DFT results

formula & symmetry & case & measured & theory & remark & volume per atom [A^3/atom] \\
\hline
PdPtGeSi & Pm & 1 + 1 superlattice & - & DFT (PBEsol) & - & 15.4 \\
HfTiCN & P-6m2, hexagonal & 4 + 4 superlattice & - & DFT (LDA) & - & 10.5 \\
AlYO3 & R-3c, rhombohedral & - & AlYO3 (P63/mmc): volume 12.34 Å³/atom (diffraction) & DFT (PBEsol) & - & 10.1 \\
simple hexagonal Sn & - & - & Sn (I41/amd): volume 27.06 Å³/atom (298 K, diffraction) & DFT (r2SCAN) & - & 27.6 \\
Al6SnAu & P4/nmm, tetragonal & 2 + 2 superlattice & - & DFT (PBEsol) & - & 17.6 \\
In2Ga2Sb3As & Cm & 1 + 1 superlattice & - & DFT (LDA) & - & 29.2 \\
hexagonal Gd2O3 & P-3m1 & - & Gd2O3 (Ia-3): volume 15.80 Å³/atom (293 K, diffraction) & DFT (PBE) & - & 14.5 \\
MoWS2Te2 & P3m1, trigonal & 1 + 1 superlattice & - & rev-vdW-DF2 & - & 21.6 \\
CoNiCu & Imm2, orthorhombic & - & - & DFT (PBE) & - & 11.2 \\
RbKCl2 & P4/mmm, tetragonal & 2 + 2 superlattice & - & PET-OMAD-S (machine-learned potential) & - & 27.7 \\
NbWAl10 & P312 & 1 + 1 superlattice & - & LAK & - & 15.6 \\
ZnGeAsP & P-4, tetragonal & 2 + 2 superlattice & - & DFT (PBEsol) & - & 21.0 \\
Ta2MoWCN & P2/m, monoclinic & 2 + 2 superlattice & - & PET-MAD-S 1.6 (machine-learned potential) & - & 12.9 \\
Li2Mg2BiAs & P21/m, monoclinic & 2 + 2 superlattice & - & DFT (PBEsol) & - & 19.9 \\
Bi2ScFeO6 & R3, rhombohedral & 2 + 2 superlattice & - & DFT (PBE) & - & 13.6 \\
Si3GeSn2 & I-4m2, tetragonal & - & - & DFT (PBEsol) & - & 25.0 \\
ZrSnGeSiO8 & Pm, monoclinic & 1 + 1 superlattice & - & SevenNet-0 (machine-learned potential) & - & 10.8 \\
SnSi3 & P3m1, trigonal & - & - & r2SCAN+rVV10+SOC & - & 23.3 \\
W2SSe3 & P-3m1, trigonal & - & - & rVV10 & - & 20.7 \\
In3Ga3P5As & Cm & 1 + 1 superlattice & - & DFT (PBE) & - & 24.3 \\
Si6GeCSn4 & Pc, monoclinic & 2 + 2 superlattice & - & revPBE & - & 23.3 \\
ZrNbCN & Pmm2, orthorhombic & 2 + 2 superlattice & - & DFT (PBE) & - & 11.8 \\
CoPt & P4/mmm, tetragonal & 3 + 3 superlattice & - & EAM (force field) & doubtful: it relaxed to a cell whose proportions differ from the given one's by over 8% & 12.8 \\
InAlN2 & P3m1, trigonal & - & - & DFT (PBE) & - & 13.2 \\